Simulation summary

Compound & Symmetry & System & Method & Remark & Result & expt. \\
\hline
Mg4VN4 & P-1 & - & r2SCAN+rVV10 & - & net magnetic moment 0.00 μB per atom & - \\
NdGaGe2O7 & P21/c & - & r2SCAN+rVV10 & - & volume 12.3 Å³ per atom & volume = 12.31 Å³/atom (diffraction) \\
Ag16Hg8Ge7RuS32 & P1, no. 1 & - & DFT (r2SCAN) & - & density 5.57 g/cm³; energy above competing phases 32 meV/atom; cohesive energy 3.05 eV/atom & - \\
Pr3Ni6Si2 & Im-3m & - & DFT (r2SCAN) & - & energy of the cheapest swap of two unlike atoms 1.38 eV & - \\
HfSc5N4 & C2/m, no. 12 & S_{i} & DFT (r2SCAN) & - & binding energy of one added S atom 3.51 eV; volume that one added S atom takes up 12.4 Å³; change of the cell's net moment with one S atom added 0.00 μB & - \\
ordered AgGaSe0.5S1.5 & C2, no. 5 & P_{S} & the study of a defect (r2SCAN, against HSE06's band edges) & - & defect's formation energy in mid-gap, under the growth that favours it 0.93 eV & - \\
AuNi3La4(0 0 1) slab & Pmm2, no. 25 & - & DFT (r2SCAN) & - & adsorption energy of whole NH3 in r2SCAN -0.64 eV & - \\
WHg7As8P8 & P1 & - & r2SCAN+rVV10 & - & bulk modulus 41 GPa & - \\
Sm3Pd2Ge3 & Cmcm & (010) surface & DFT (r2SCAN) & - & adsorption energy of whole H2S in r2SCAN -0.75 eV & - \\
TiCaAs2(01-18) slab & R-3m, no. 166 & slab: large & DFT (r2SCAN) & - & adsorption energy of H by r2SCAN -0.28 eV & - \\
HfNbSi & I4/mmm & - & DFT (r2SCAN) & - & volume 17.7 Å³ per atom & - \\
potassium nonachlorodimolybdate(III) & P6_3/m, no. 176 & (10-10) face & r2SCAN+U+rVV10 & - & surface energy 0.16 J/m² & - \\
Al2Mo3C & P4_132, no. 213 & - & DFT (PBEsol) & - & shear modulus 92 GPa; Young's modulus 244 GPa & - \\
Sc3ZrO & Pm-3m & no spin & r2SCAN+rVV10 & - & volume 18.3 Å³ per atom & - \\
NbPSe & Immm, no. 71 & - & DFT (r2SCAN) & - & density 6.38 g/cm³; energy above competing phases 57 meV/atom; cohesive energy 4.95 eV/atom; states at Fermi level 0.35 per eV per atom & - \\
MgHgSi2P4 & I-4 & - & r2SCAN+rVV10 & - & volume 20.8 Å³ per atom & - \\
LiRu2O6 & P42/mnm & - & DFT (r2SCAN) & - & largest atomic moment 0.76 μB; magnetisation 0.00 T; size of the spin polarisation at Fermi level 0.00 %; lead of parallel spins over the best other order -42 meV per magnetic atom & - \\
Ag2K2GeSe4 & Fddd, no. 70 & - & hybrid DFT (HSE06) & - & calculated band gap 2.07 eV & Ag2K2GeSe4 (orthorhombic): band gap = 2.0 eV \\
V4GaAlN2 & P-6m2 & - & DFT (r2SCAN) & - & formation energy -0.88 eV per atom & - \\
Zr3Mn2Ni4 & P-1 & (101) surface & DFT (r2SCAN) & - & surface energy 2.09 J/m² & - \\
Sc10C3Bi4 & I4/mmm & - & DFT (r2SCAN) & - & density 6.40 g/cm³; energy above competing phases 0 meV/atom; cohesive energy 5.04 eV/atom; states at Fermi level 0.69 per eV per atom & - \\
Ba3Ta4O12 & Im-3m & - & r2SCAN (on a learned potential's structures, which DFT didn't relax again where its forces were small, with any size correction from that potential's own relaxations) & here with no correction for the supercell's size & migration barrier for interstitial H along the easiest path 1.149 eV & - \\
tetragonal SnTiO3 & - & - & DFT (r2SCAN) & - & formation energy -2.46 eV per atom & - \\
ZrTi2N3 & Immm & - & DFT (r2SCAN) & - & density 6.08 g/cm³; energy above competing phases 62 meV/atom; cohesive energy 6.78 eV/atom; states at Fermi level 0.40 per eV per atom & - \\
ordered In0.2Al0.8Sb & Imm2, no. 44 & - & DFT (r2SCAN) & - & density 4.52 g/cm³; energy above competing phases 4 meV/atom; cohesive energy 3.21 eV/atom & - \\
TlNb8Ta7C16 & P-1, no. 2 & - & DFT (r2SCAN) & - & density 10.94 g/cm³; energy above competing phases 218 meV/atom; cohesive energy 7.64 eV/atom; states at Fermi level 0.30 per eV per atom & - \\
orthorhombic Cr2Mo3O12 & Pbcn & element: O, u: Mo 0 & r2SCAN+U with 0 eV on Mo & - & energy of a vacancy of O in a face 4.44 eV & - \\
YNi4Si & Cmmm & (041) surface, no spin & DFT (r2SCAN) & - & surface energy 1.99 J/m² & - \\
Sr3PtZn2 & Pnma & - & DFT (r2SCAN) & - & volume 30.6 Å³ per atom & - \\
Fe9ZrHf2(11-23) slab & R-3m, no. 166 & - & DFT (r2SCAN) & - & surface energy 2.61 J/m² & - \\
AcAgBi2 & P4/nmm & - & r2SCAN+rVV10 & - & density 10.42 g/cm³; energy above competing phases -35 meV/atom; cohesive energy 3.70 eV/atom; states at Fermi level 0.29 per eV per atom & - \\
ScPrSi & I4/mmm, no. 139 & - & r2SCAN+rVV10 & - & shear modulus 49 GPa; Young's modulus 119 GPa & - \\